| Compound | Symmetry | System | Theory | Average volume per atom [Å³ per atom] | lab value |
|---|---|---|---|---|---|
| hexagonal close-packed Mg | - | - | revTPSS | 22.6 | volume = 23.79 Å³/atom (diffraction) |
| NiCoSi₄ | R3̄m | +3% biaxial strain in the (10-10) plane | PET-MAD-S 1.6 (machine-learned potential) | 13.2 | - |
| simple cubic Sb | - | at 1 GPa | PBEsol | 28.9 | Sb (Pm-3m) at ambient pressure: volume = 31.55 Å³/atom (diffraction) |
| CaO₂ | I4/mmm | - | PBEsol | 11.9 | - |